First-principles data

1. La₂MoO₆ [P2₁/c], neutral V_{O} center (site 3 of 3), supercell of 36 atoms: r²SCAN (remark: doubtful: a label or description may not fit the structure that was computed) calculated widest gap near the Fermi level 2.242 eV, calculated gap between filled and empty levels 0.371 eV; vs observed: undoped La2MoO6 (I-42m): band gap 3.65 eV (powder, absorption edge from reflection spectrum)
2. Mg3Cd4S6Se [Cm]: DD-r²SCANH calculated widest gap near the Fermi level 3.151 eV, calculated gap between filled and empty levels 3.151 eV
3. Ca₂TeF₂ [I4/mmm]: SCAN calculated widest gap near the Fermi level 1.960 eV, calculated gap between filled and empty levels 1.960 eV
4. CdGa₄P₄S [Cm]: WC calculated widest gap near the Fermi level 1.391 eV, calculated gap between filled and empty levels 1.391 eV
5. HfZrSnS₆, Ti_{Sn} center in a sheet, 1 in every 4 substituted: HSE06 calculated widest gap near the Fermi level 1.636 eV, calculated gap between filled and empty levels 1.636 eV
6. KTe3O6F [R-3], Rb substituting for K, 1 in 4: HSE06 calculated widest gap near the Fermi level 4.535 eV, calculated gap between filled and empty levels 4.535 eV
7. In₂Ga₄P₅As [P3m1], Si_{Ga} center (site 2 of 4), 1 in every 16 substituted: PBEsol (remark: doubtful) calculated widest gap near the Fermi level 0.386 eV
8. KGeH₃ [Pmn2₁], neutral V_{K} center, supercell of 40 atoms: r²SCAN calculated widest gap near the Fermi level 2.679 eV, calculated gap between filled and empty levels 0.000 eV
9. GeSi₃ [P3m1], Al_{Si} center (site 3 of 6), 1 in every 24 substituted: HSE06 (remark: doubtful: the k-mesh, or the interpolation on it, may be too coarse) calculated widest gap near the Fermi level 0.746 eV
10. SnGe₃Si₁₂ [Cm], neutral Siᵢ center, supercell of 48 atoms: HISS calculated widest gap near the Fermi level 0.430 eV, calculated gap between filled and empty levels 0.430 eV
11. BaNiO₂ [Cmcm], Si_{Ni} center, 1 in every 8 substituted: PBEsol calculated widest gap near the Fermi level 0.220 eV, calculated gap between filled and empty levels 0.220 eV
12. CdHgS₂ [I4̄2d], neutral Cd_{Hg} center, supercell of 32 atoms: GW (G0W0 from r²SCAN) calculated widest gap near the Fermi level 0.810 eV, calculated gap between filled and empty levels 0.810 eV
13. Na2Te2O7 [Imma]: HSEsol calculated widest gap near the Fermi level 2.631 eV, calculated gap between filled and empty levels 2.631 eV
14. ScBi₂InO₆ [R3], Cd_{Sc} center, x_Cd = 25%: LDA calculated widest gap near the Fermi level 2.409 eV, calculated gap between filled and empty levels 0.219 eV
15. Sc₃InGa₂N₆ [Amm2], neutral V_{Ga} center (site 2 of 2), supercell of 24 atoms: HSE06 calculated widest gap near the Fermi level 1.885 eV, calculated gap between filled and empty levels 0.000 eV
16. delafossite CuAlO₂ [R3̄m], Ir_{Al} center, 1 in every 7 substituted: BLYP calculated widest gap near the Fermi level 1.711 eV, calculated gap between filled and empty levels 1.711 eV